Simulation summary

Within PBE+U, Zn4CrGaO7 (P6_3/mmc) is found to have a lattice parameter a of 3.251 Å and a c-axis length of 33.27 Å.
PtPdSi2 (Pmc2_1) was studied in PET-OMat-S (machine-learned potential), where its wavenumber of the lowest-lying optical phonon at the Brillouin zone centre (negative if imaginary) equals 36.57 cm⁻¹.
Co5Cu (P-62m) (uniaxial strain ∥ [1-100]: +2.4%) was studied in DFT-LDA, where its net magnetic moment μ equals 1.3 μB per atom.
Within rigid-ion Morse (force field), Mg4Zn3O7 (R3m) ((0001) plane strained biaxially by +1%) is found to have a total energy per atom referenced to zero strain of 2.077 meV/atom and a mean biaxial stress (tension positive) of 3.505 GPa.
Within r2SCAN meta-GGA, Hf3C2 (P63/mmc) is found to have a formation enthalpy of -0.9 eV/atom.
AgTlI2 (I4/mcm) ((001) plane strained biaxially by -1%) was studied in DFT (PBEsol) (remark: doubtful), where its average high-frequency dielectric constant equals 7.330 and its long-wavelength refractive index n∞ averaged over polarisation directions equals 2.707.
Within revPBE, SnPbGe2 (Pmm2) is found to have a D(E) averaged from about 0.2 eV below to about 0.2 eV above EF of 0.476 states/eV per atom and an average Fermi velocity of 9.135 10⁵ m/s.
Within SCAN, CsFe2SiAs (I4mm) (spins antiparallel between neighbouring (001) planes) (remark: doubtful: it includes the strain energy of another functional's geometry) is found to have an E − EFM (reference started ferromagnetic) of 2.47 meV per Fe atom.
Ca2NH (calcium nitride hydride) (P-3m1) (with the lattice vectors of Ca2NF) was studied in HSE06@PBE, where its computed minimum vertical band gap equals 3.001 eV.
Fe3Au3O8 (R32) ((0001) plane strained biaxially by -2%) was studied in DFT (PBE) (remark: doubtful), where its total energy per atom referenced to zero strain equals 4.440 meV/atom.
ScNiSb (F-43m) (with the lattice vectors of YNiSb) was studied in DFT (PBEsol), where its net magnetic moment μ equals 0.0 μB per atom.
ordered NiGe0.25Si0.75 (R3) ((10-10) plane strained biaxially by -1.5%) was studied in DFT (PBE), where its c-axis length equals 7.895 Å, its mass per unit volume equals 6.874 g/cm³, its mean nearest-neighbour distance equals 2.376 Å, its minimum distance from Ge to its nearest neighbors equals 2.421 Å, its first-shell Ge bond distance (max.) equals 2.512 Å and its strain along the (10-10) plane normal equals 1.758 %.
AlB3N4 (Pmm2) (1 GPa) was studied in SCAN, where its computed minimum vertical band gap equals 3.208 eV.
Within DFT (PBEsol), wurtzite manganese mononitride ((0001) plane strained biaxially by -1%) is found to have a lattice parameter a of 2.884 Å, a c-axis length of 5.228 Å, a mass per unit volume of 6.079 g/cm³, a mean nearest-neighbour distance of 1.835 Å, a minimum distance from Mn to its nearest neighbors of 1.835 Å and a first-shell Mn bond distance (max.) of 1.838 Å.
CdHgSTe (Pmm2) (+1% biaxial strain in the (001) plane) was studied in r2SCAN meta-GGA, where its volume equals 31 Å^3/atom.
half-Heusler MgCuBi ((110) plane strained biaxially by +1.5%) was studied in DFT (PBEsol), where its volume equals 22 Å^3/atom.
CoAgAl (I4mm) was studied in MACE-MPA-0 (machine-learned potential), where its K0 equals 119 GPa.
Within r2SCAN meta-GGA, AgHgO (P4/mmm) is found to have a volume of 18 Å^3/atom.
CdCoO2 (P-4m2) was studied in DFT (PBEsol) (remark: not the ground state), where its net magnetic moment μ equals 0.8 μB per atom.
HfTaC2 (P4/mmm) was studied in r2SCAN meta-GGA (remark: without LO-TO splitting), where its highest-frequency Γ mode without LO–TO splitting equals 638 cm⁻¹.
perovskite KMgF3 (Pm-3m) (+2% biaxial strain in the (001) plane) was studied in DFT (PBEsol), where its wavenumber of the lowest-lying optical phonon at the Brillouin zone centre (negative if imaginary) equals 130.0 cm⁻¹, its average high-frequency dielectric constant equals 2.102, its long-wavelength refractive index n∞ averaged over polarisation directions equals 1.450 and its refractive index difference ne − no equals -0.003. Experimentally, unstrained KMgF3 (Pm-3m) has an electronic permittivity of 1.85 (single crystal, infrared reflectivity at room temperature) and a refractive index of 1.404 (powder, at 589 nm, grain immersion).
Within PET-MAD-S 1.6 (machine-learned potential), CdGeN2 (cadmium germanium nitride) (P3m1) is found to have a volume of 14 Å^3/atom.
antiperovskite La3AlN (Pm-3m) was studied in DFT (PBE), where its D(E) averaged from about 0.2 eV below to about 0.2 eV above EF equals 0.518 states/eV per atom, its GH equals 43.82 GPa, its aggregate Young's modulus Y (VRH) equals 108.0 GPa, its elastic stiffness c11 equals 133.1 GPa, its elastic stiffness c12 equals 34.39 GPa and its elastic stiffness c44 equals 40.48 GPa.
In5Ga3Te8 (C2) was studied in r2SCAN meta-GGA (remark: doubtful: the cell may not be fully relaxed), where its first-shell Te bond distance (max.) equals 3.247 Å.